| compound | symmetry | system | lab value | theory | result |
|---|---|---|---|---|---|
| ZrHf₃C₂N₂ | #139 | - | - | PBEsol | average volume per atom 11.9 Å^3/atom |
| Cs2PbGeI6 | Fm-3m | - | - | PET-OMat-S+D3(BJ) (machine-learned potential) | polycrystalline longitudinal sound velocity 2.616 km s⁻¹; speed of sound (shear waves, polycrystal) 1.426 km s⁻¹; elastic-constant Debye temperature TD 132.7 K |
| TiHfO₄ | #119 | - | TiHfO4 (orthorhombic alpha-PbO2 type, disordered, Pbcn): formation enthalpy -2034 kJ/mol (powder, 298 K, oxide-melt solution calorimetry with tabulated oxide enthalpies) | MACE-MPA-0 (machine-learned potential) | E_f -3.46 eV per atom |
| PtCo₃GeSi₃ | #146 | +1.5% isotropic strain within the (112̄0) plane | - | PBEsol | density of states within about 0.2 eV of the Fermi energy 0.467 states/eV per atom |